Simulation summary

crystal  space group  method  V/N [Å^3/atom]  measured
Ag17In9  Cm  r2SCAN  19.1  -
AsPdTe  P2_13, no. 198  r2SCAN  21.5  -
Sr2CuZn2  Cmcm  r2SCAN+rVV10  26.2  -
InSn7  P-43m, no. 215  r2SCAN  35.4  -
magnesium chromate  Cmcm, no. 63  r2SCAN+rVV10  11.8  volume 11.78 Å³/atom (diffraction)
scheelite-type rubidium periodate  -  r2SCAN  19.0  volume 19.04 Å³/atom (diffraction)
monocalcium aluminate  P2_1/m, no. 11  r2SCAN+rVV10  10.3  CaAl2O4 (P21/c): volume 12.76 Å³/atom (diffraction)
PrAlTeO6  P-31c  r2SCAN  12.8  -
MoRe2Ti3  Cmmm, no. 65  r2SCAN  15.2  -
Gd4Sb3  I-43d  r2SCAN+rVV10  28.4  -
BiInSe3  R3m, no. 160  r2SCAN  28.3  -
Sn3Ti2  Cmce, no. 64  r2SCAN  20.9  -